First-principles data

DFT (r2SCAN) run on InNi₃Zn₂ (No. 166) finished: density = 8.263 g/cm³, mean distance to the nearest neighbour = 2.449 Å, lattice constant a = 4.803 Å, lattice constant c = 12.72 Å, mean distance from the Zn site to its 16 nearest neighbours = 2.950 Å
DFT-LDA run on PdIr (No. 166) finished: density of states within about 0.2 eV of the Fermi level = 1.295 states/eV per atom, mean Fermi velocity = 4.577 10⁵ m/s, Drude plasma energy (mean over directions) = 8.060 eV, Drude plasma energy (in the basal plane) = 7.944 eV, Drude plasma energy (along c) = 8.287 eV, resistivity times mean free path, ρλ (mean over directions) = 4.491 10⁻¹⁶ Ω m²
sX-LDA run on ordered In₀.₄Ga₀.₄Al₀.₂As (No. 119) finished: calculated band gap = 0.77 eV
DFT-LDA run on LiGeP (R3m) (remark: without LO-TO splitting) finished: highest zone-center phonon = 373 cm-1
HSE06+D3(BJ) run on elemental fluorine (No. 87) finished: lowest optical phonon at the zone centre (negative if imaginary) = -33.29 cm⁻¹
DFT (PBEsol) run on SnPd₂La (No. 166) finished: elastic constant C13 = 61.58 GPa, elastic constant C33 = 84.26 GPa, elastic constant C44 = 29.52 GPa, Drude plasma energy (mean over directions) = 5.234 eV, Drude plasma energy (in the basal plane) = 5.676 eV, Drude plasma energy (along c) = 4.213 eV
DFT (PBEsol) run on WNbTe₄ (No. 10) (remark: doubtful: it includes the strain energy of another functional's geometry) finished: formation energy = -0.10 eV/atom
PET-OMAD-S (machine-learned potential) run on Hg2SSe (P63mc) finished: bulk modulus = 53 GPa
DFT (PBEsol) run on Rb2HfIBr5 (I4mm) finished: hole mass (harmonic mean over directions) = 0.832 m_e
hybrid DFT (HSE06) run on ordered Cd₀.₅Zn₀.₅S₀.₅Se₀.₅ (No. 115) finished: calculated smallest direct gap = 2.062 eV [expt.: Cd0.5Zn0.5S0.5Se0.5 (wurtzite, P63mc): band gap = 2.45 eV (film, 300 K, optical transmission)]
vdW-DF-cx run on IrRh₂ (No. 71) finished: volume = 13.8 Å³/atom
DFT (r2SCAN) run on ZrSc₂CaO₆ (No. 146), [112̄0]–[0001] shear strain: +2.4% (remark: without LO-TO splitting) finished: highest zone-center phonon = 661 cm-1
PBEsol+D3 run on CsGeAs (No. 156) (remark: without LO-TO splitting) finished: highest zone-center phonon = 244 cm-1
hybrid DFT (HSE06) run on CuGa2AsTe2 (I-4m2) finished: lattice constant a = 4.165 Å, lattice constant c = 17.97 Å, density = 5.681 g/cm³, mean distance to the nearest neighbour = 2.531 Å, mean distance from Cu to its 4 nearest neighbours = 2.567 Å
DFT (PBEsol) run on BaPbMo2O8 (I-4) finished: electron effective mass = 1.29 m_e
hybrid DFT (HSE06) run on Ni₂AgTa (No. 139) finished: volume = 13.6 Å³/atom
SevenNet-0 (machine-learned potential) run on ordered Rb₀.₅Cs₀.₅IO₃ (No. 6) finished: volume = 20.9 Å³/atom
hybrid DFT (HSE06) run on PdSrSb (No. 187) finished: formation energy = -1.04 eV/atom
SCAN+rVV10 run on dimolybdenum nitride (No. 166), pressurized to 8 GPa finished: volume = 11.6 Å³/atom [expt.: Mo2N (I41/amd) at ambient pressure: volume = 11.76 Å³/atom (diffraction)]
HSE06+D3(BJ) run on gray elemental selenium, [0001]–[11̄00] shear strain: +2.25% finished: calculated band gap = 1.44 eV [expt.: unstrained Se (hexagonal, P3121): band gap = 1.74 eV (300 K)]
r²SCAN+D3(BJ) run on Ca₄Sr₂TeSe₂S₃ (No. 5) (remark: doubtful) finished: electron effective mass = 0.41 m_e
hybrid DFT (HSE06) run on CoAg₂Br₄ (No. 121) finished: volume = 32.6 Å³/atom
DFT (r2SCAN) run on TiSnSiGeO₇ (No. 1) (remark: doubtful) finished: electron effective mass = 3.69 m_e
SCAN run on K₂NaBr₃ (No. 139) (remark: doubtful: it includes the strain energy of another functional's geometry) finished: formation energy = -1.99 eV/atom
HSE12s run on Al₃Cu₂PtIr₂ (No. 35) finished: volume = 13.5 Å³/atom
r²SCAN+D3(BJ) run on BiTlMg (No. 216) finished: formation energy = -0.13 eV/atom
DFT (r2SCAN) run on CaRu2Sb2 (I4/mmm), on the lattice of LaRu2Sb2 (remark: without LO-TO splitting) finished: highest zone-center phonon = 247 cm-1
Stillinger-Weber (force field) run on wurtzite cadmium(II) selenide (No. 186), (101̄0) plane strained biaxially by -1% finished: energy relative to the unstrained cell = 1.894 meV/atom, mean in-plane stress, positive in tension = -1.109 GPa
MACE-MPA-0 (machine-learned potential) run on NiIrWMo (No. 69) finished: volume = 14.1 Å³/atom
PET-OMAD-S (machine-learned potential) run on RhAgTl₂H₆ (No. 164) finished: lowest optical phonon at the zone centre (negative if imaginary) = -211.8 cm⁻¹
OFR2 run on MnGe4 (Im-3m) finished: density of states within about 0.2 eV of the Fermi level = 0.541 states/eV per atom, spin polarisation near the Fermi level = 19.01 %, largest spin moment on one atom = 2.713 μB
DFT (r2SCAN) run on Cu₄Cr (No. 12) (remark: doubtful: the cells may differ in a second way, such as a distortion that only some of them made, so their differences needn't come from the stated change) finished: lattice constant a = 4.344 Å, lattice constant b = 2.499 Å